Computed values

Crystal & Symmetry & System & Theory & Remark & Result & expt. \\
\hline
CuZrMoO₆ & #102 & - & PBEsol & - & largest spin moment on one atom 0.574 μB & - \\
La2FeAlO6 & P4/mmm & - & PBEsol & doubtful & largest spin moment on one atom 2.067 μB & - \\
Cd₂MnWO₆ & #225 & - & PBE+U & - & largest spin moment on one atom 4.360 μB & - \\
Na₂CoMnF₇ & #74 & - & PBE+U & - & largest spin moment on one atom 3.880 μB & - \\
NiZrNb2O8 & P2 & - & PBE+U & - & largest spin moment on one atom 1.800 μB & - \\
rhodochrosite (manganese(II) carbonate) & #167 & - & PBE & not the ground state & largest spin moment on one atom 4.243 μB & ordered moment 5 μB (calcite, for Mn) \\
PdNi & #59 & spins alternating (010) planes & PBE & - & largest spin moment on one atom 0.377 μB; energy relative to the ferromagnetic start 85.56 meV per Ni atom & - \\
EuSrNb₂O₇ & #36 & - & PBE+U & - & largest spin moment on one atom 6.710 μB & - \\
KMgMnF₆ & #74 & - & r2SCAN & - & largest spin moment on one atom 3.720 μB & - \\
RbGaCrO4 & Imm2 & - & PBE+U & - & largest spin moment on one atom 2.000 μB & - \\
LuNi2B & P6222 & - & PBE & - & largest spin moment on one atom 0.000 μB & - \\
potassium cobalt trifluoride (KCoF₃) & #123 & - & HSE03 & - & largest spin moment on one atom 2.774 μB & ordered moment 3.33 μB (powder, for Co, neutron diffraction) \\
Fe₂AsBr & #156 & at 4 GPa & HSE06 & - & largest spin moment on one atom 2.903 μB & - \\
BaMnSb2 & I4/mmm & -0.75% uniaxial strain along [001] & HSE03 & - & largest spin moment on one atom 4.219 μB & BaMnSb2 (I4/mmm): ordered moment 3.95 μB (for Mn, at 4 K, by neutron diffraction, on a single crystal) \\
copper gallium oxide (CuGaO₂) & #65 & started as Cmmm (form 1) & r2SCAN+D3(BJ) & - & largest spin moment on one atom 0.071 μB & - \\
Cr₂O₃F & #38 & - & PBE+U & - & largest spin moment on one atom 2.810 μB & - \\